How well do first-principles methods describe paratellurite (TeO2)?

Band gap: calculated: r²SCAN+D4 3.27 eV; revTPSS 2.98 eV; RPBE 2.70 eV; PBE+D3 2.88 eV; PBEsol 2.81 eV; GLLB-SC 4.69 eV; r²SCAN+rVV10 3.43 eV; HSE06 4.15 eV; r2SCAN 3.27 eV; PBE+D3(BJ) 2.40 eV; SCAN 3.15 eV; HSE06@PBE 3.99 eV; LDA 2.74 eV; PBE 2.80 eV | experiment: 3.69 eV (optical gap, from a Tauc plot for an indirect gap, at room temperature, by diffuse reflectance, on a powder); 3.58 eV (powder, 295 K, diffuse reflectance)
Highest zone-center phonon (calculated without LO-TO splitting): calculated: PET-MAD-S 1.6 (machine-learned potential) 789.6 cm⁻¹; PBE 727 cm⁻¹ | experiment: 786 cm⁻¹ (single crystal, 85 K, Raman scattering); 784 cm⁻¹ (alpha-TeO2 tetragonal, single crystal, polarized Raman)
C11: calculated: PBEsol 60.13 GPa; PBE 53.93 GPa; PET-OMAD-S (machine-learned potential) 62.93 GPa | experiment: 56 GPa (paratellurite, single crystal)